{"compound": "hexagonal ReRuB4", "space_group": "P-6m2", "method": "DFT-r2SCAN", "lattice constant a [Å]": 2.909, "lattice constant c [Å]": 7.358}
{"compound": "orthorhombic TiSiGe", "space_group": "F222", "system": "(110) facet, 6.3-Å-thick slab", "method": "DFT-PBEsol", "calculated band gap [eV]": 0.00}
{"compound": "PtAl", "space_group": "P4/mmm", "system": "(110) surface, 11.4 Å film", "method": "DFT-PBE", "calculated band gap [eV]": 0.00, "measured": "bulk PtAl (P213): band gap = 0 eV (a metal, no gap)"}
{"compound": "Ge3N4", "space_group": "I-43d", "system": "neutral Ge vacancy, 28-atom cell", "method": "DFT-PBEsol", "net spin moment of the cell [μB]": 4}
{"compound": "Zr4AgCu", "space_group": "C2/m", "method": "DFT (LDA)", "remark": "doubtful: it includes the strain energy of another functional's geometry", "formation energy [eV per atom]": -0.13}
{"compound": "triclinic NbSeSBr2", "space_group": "P-1", "system": "two-dimensional crystal, 2-layer stack", "method": "DFT (LDA)", "electron affinity [eV]": 3.92}
{"compound": "rock-salt HfN", "space_group": "Fm-3m", "method": "AM05", "remark": "doubtful: it includes the strain energy of another functional's geometry", "formation energy [eV per atom]": -2.03, "measured": "formation enthalpy = -88.2 kcal/mol (B1, 298 K)"}
{"compound": "hexagonal RhGe", "space_group": "P63mc", "system": "(11-20) facet, 3.7-Å-thick slab", "method": "DFT-PBE", "density of states within about 0.4 eV of the Fermi level [states/eV per atom]": 0.617}
{"compound": "MnP-type NiSi", "space_group": "Pnma", "system": "(001) facet, 8.2-Å-thick slab", "method": "MACE-MPA-0 (machine-learned potential)", "surface energy [J/m²]": 1.88}
{"compound": "tetragonal Zr2GaBiTe2", "space_group": "P-4m2", "system": "neutral Ga vacancy (VGa), 24-atom supercell", "method": "rev-vdW-DF2", "remark": "doubtful", "density of states within about 0.4 eV of the Fermi level [states/eV per atom]": 0.367}
{"compound": "rhombohedral TaVC2", "space_group": "R-3m", "system": "(10-10) facet, 3.5-Å-thick slab", "method": "DFT-r2SCAN", "calculated band gap [eV]": 0.00}
{"compound": "cubic Rb4MoS4", "space_group": "P-43m", "method": "HSE06@PBE", "largest spin moment on one atom [μB]": 1.353}
{"compound": "monoclinic Ti4CrMoN6", "space_group": "C2/m", "method": "DFT-PBE", "density of states within about 0.4 eV of the Fermi level [states/eV per atom]": 0.445, "spin polarisation near the Fermi level [%]": 1.74, "largest spin moment on one atom [μB]": 2.119}
{"compound": "W2MoTeS3Se2", "system": "two-dimensional crystal", "method": "WC", "remark": "doubtful: it includes the strain energy of another functional's geometry", "energy of mixing from W2MoS4Se2 and W2MoTe4Se2 as such sheets [meV/atom]": 2.686}
{"compound": "monoclinic GeSi3O8", "space_group": "C2", "system": "neutral Si vacancy (VSi) (site 2 of 2), 24-atom supercell, elemental reference states", "method": "DFT-PBEsol", "remark": "doubtful", "formation energy [eV]": 16.03}
{"compound": "rutile VO2", "space_group": "P42/mnm", "system": "(001) facet, 7.1-Å-thick slab", "method": "DFT-PBE", "mean distance to the nearest neighbour [Å]": 1.840, "distance between the film's outermost nuclei [Å]": 5.685, "shortest distance between two atoms [Å]": 1.772}
{"compound": "PtSeTe", "space_group": "P3m1", "system": "(11-20) surface, 3.9 Å film", "method": "DFT-r2SCAN", "ionization energy [eV]": 4.49}
{"compound": "trigonal GaBN2", "space_group": "P3m1", "method": "DFT-HSE06", "calculated widest gap near the Fermi level [eV]": 4.796, "calculated gap between filled and empty levels [eV]": 4.796}
{"compound": "tetragonal CsO2", "space_group": "I4/mmm", "method": "DFT-PBE", "volume [Å³ per atom]": 24.4, "measured": "volume = 24.55 Å³/atom (diffraction)"}
{"compound": "TaSnS2Se2", "space_group": "Pm", "system": "sheet, 2 layers", "method": "DFT-PBE", "calculated band gap [eV]": 0.00}
{"compound": "monoclinic Al2InP2As", "space_group": "Cm", "method": "r²SCAN+D3(BJ)", "remark": "doubtful: it includes the strain energy of another functional's geometry", "energy of mixing from In3P2As and Al3P2As in the Cm structure [meV/atom]": 13.56}
{"compound": "mullite-type Bi2Al4O9", "system": "neutral Bi vacancy (VBi), 30-atom supercell", "method": "DFT-r2SCAN", "mean outward shift of the defect site's first shell of neighbours [Å]": 0.244, "largest shift of a host atom [Å]": 0.584}
{"compound": "B20 CoGe", "system": "(001) facet, 4.6-Å-thick slab", "method": "DFT-PBE", "work function [eV]": 4.52}
{"compound": "HfSSe", "space_group": "P3m1", "system": "neutral Se vacancy, 27-atom cell", "method": "PBE+D3(BJ)", "mean outward shift of the defect site's first shell of neighbours [Å]": 0.296, "largest shift of a host atom [Å]": 0.297}
{"compound": "Pd6GeSi2", "space_group": "P-62m", "method": "DFT-r2SCAN", "volume [Å³ per atom]": 14.5}
{"compound": "tetragonal In2GaAlAs4", "space_group": "P-42m", "system": "neutral In vacancy (VIn), 32-atom supercell", "method": "DFT-PBE", "mean outward shift of the defect site's first shell of neighbours [Å]": -0.279, "largest shift of a host atom [Å]": 0.338}
{"compound": "hexagonal TiNbW2S4Se4", "space_group": "P-6m2", "method": "DFT-PBEsol", "density of states within about 0.4 eV of the Fermi level [states/eV per atom]": 0.414}
{"compound": "BaThTe4", "space_group": "C2/m", "system": "S substituting for Te (next to 1 Te), 1 in 24", "method": "DFT-PBEsol", "density of states within about 0.4 eV of the Fermi level [states/eV per atom]": 0.196}
{"compound": "CsFe2As2", "space_group": "I4/mmm", "system": "(101) surface, 3.6 Å film", "method": "DFT-PBEsol", "mean distance to the nearest neighbour [Å]": 2.565, "distance between the film's outermost nuclei [Å]": 2.692, "shortest distance between two atoms [Å]": 2.305}
{"compound": "GaN", "system": "(001) thin film, thickness ≈ 8 Å, Al substituted for the outermost Ga", "method": "DFT-PBEsol", "electron affinity [eV]": 2.71}
{"compound": "monoclinic Hf3Zr2N5", "space_group": "C2/m", "system": "neutral N vacancy (VN) (site 3 of 3), 30-atom supercell", "method": "rev-vdW-DF2", "density of states within about 0.4 eV of the Fermi level [states/eV per atom]": 0.337}
{"compound": "trigonal NbMo2", "space_group": "P-3m1", "system": "(10-10) facet, 11.6-Å-thick slab", "method": "DFT-r2SCAN", "calculated band gap [eV]": 0.00}